We ran PET-MAD-S 1.6 (machine-learned potential) on hexagonal germanium telluride (space group No. 194) and found that its stiffness matrix element C44 is 59.73 GPa, its ν_H is 0.189, its longitudinal sound velocity v_l (polycrystalline) is 3.980 km/s, its isotropic aggregate V_S is 2.465 km/s and its Θ_D (elastic) is 269.8 K. As measured, GeTe (R3m) has a Poisson's ratio of 0.27 (resonant ultrasound spectroscopy at room temperature), a longitudinal speed of sound of 2.98 km/s (polycrystal, 300 K, resonant ultrasound) and a transverse speed of sound of 1.8 km/s (polycrystal, resonant ultrasound spectroscopy). As measured, GeTe (rhombohedral, R3m) has a Debye temperature of 215.3 K (ceramic, 300 K, from elastic constants, derived from ultrasonic sound velocities).

We ran PET-OMat-S (machine-learned potential) on tetragonal CaBa₃S₄ (space group No. 123) and found that its stiffness matrix element C44 is 19.52 GPa, its ν_H is 0.251, its longitudinal sound velocity v_l (polycrystalline) is 4.483 km/s, its isotropic aggregate V_S is 2.586 km/s and its Θ_D (elastic) is 270.9 K.

When Au2InGaTe4 (space group I-42m) is calculated with PBEsol, the stiffness matrix element C44 is 23.95 GPa, the ν_H is 0.359, the longitudinal sound velocity v_l (polycrystalline) is 3.191 km/s, the isotropic aggregate V_S is 1.498 km/s and the Θ_D (elastic) is 159.7 K.

When tetragonal Cu₄Cl₂IBr (space group No. 82) is calculated with PET-OMAD-S+D3(BJ) (machine-learned potential), the stiffness matrix element C44 is 19.99 GPa, the ν_H is 0.412, the longitudinal sound velocity v_l (polycrystalline) is 3.820 km/s, the isotropic aggregate V_S is 1.477 km/s and the Θ_D (elastic) is 182.7 K.